Calculated properties

* Mg3PdAl3Ge2 [P-62m]: PET-MAD-S 1.6 (machine-learned potential) volume 17.5 Å³ per atom
* chalcopyrite ZnGeP2 [I-42d], -1% biaxial strain in the (110) plane: HSEsol+SOC volume 19.3 Å³ per atom; vs experimental value: unstrained ZnGeP2 (I-42d): volume = 20.05 Å³/atom (diffraction)
* monoclinic Cu2AgAu [P2/m]: SevenNet-0 (machine-learned potential) volume 15.2 Å³ per atom
* BAl3P3As [P3m1]: r2SCAN+D3(BJ) volume 18.7 Å³ per atom
* LaMnSbO6 [P312]: B1WC volume 12.9 Å³ per atom
* Sn3GeRuP4 [P1]: HSE volume 20.8 Å³ per atom
* rhombohedral K2LuTlI6 [R3]: PET-OMAD-S (machine-learned potential) volume 44.4 Å³ per atom
* cubic La3SnO [Pm-3m], -1.6% (001) biaxial strain: SevenNet-0 (machine-learned potential) volume 25.7 Å³ per atom
* orthorhombic K2PtSe2 [Immm]: r²SCAN volume 27.1 Å³ per atom
* InAl2N3 [P-3m1], at 3 GPa: GGA-PBEsol volume 9.6 Å³ per atom
* Na2Li2ZrO4 [C2/m]: MACE-MPA-0 (machine-learned potential) volume 12.6 Å³ per atom
* tetragonal Ba2AuCu [P4/mmm]: r²SCAN volume 31.1 Å³ per atom
* tetragonal BaCuAlSi2 [I-4m2]: HISS volume 19.7 Å³ per atom
* hexagonal dipotassium disulfide (KS) [P-6m2]: GGA-PBEsol volume 29.5 Å³ per atom
* NaBC [P63/mmc], -1.5% biaxial strain in the (0001) plane: PET-OMat-S (machine-learned potential) volume 9.4 Å³ per atom
* trigonal Hg5ZnS2Te4 [P3m1]: AM05 volume 29.9 Å³ per atom
* tetragonal BePbSb2 [I-42d], -1% (100) biaxial strain: HSEsol volume 27.9 Å³ per atom
* Ti2Sn [I4/mmm]: r2SCAN-L volume 18.3 Å³ per atom; vs experimental value: Ti2Sn (P63/mmc): volume = 17.81 Å³/atom (diffraction)
* hexagonal LaPt2Ag3 [P6/mmm]: HSE03+SOC volume 20.1 Å³ per atom
* monoclinic Ca4PCl5 [C2/m], uniaxially strained by +2% along [100]: GGA-PBEsol volume 27.1 Å³ per atom
* fcc palladium: SG4 volume 14.5 Å³ per atom; vs experimental value: volume = 14.75 Å³/atom (diffraction)
* orthorhombic Ru2IrAg [Pmmm]: LDA volume 14.0 Å³ per atom
* tetragonal LaIrSn3 [I4mm]: rMS-RPBEl volume 25.1 Å³ per atom
* cubic trimolybdenum phosphide (Mo3P) [Pm-3n]: LDA volume 13.9 Å³ per atom; vs experimental value: Mo3P (I-42m): volume = 14.46 Å³/atom (173 K, diffraction)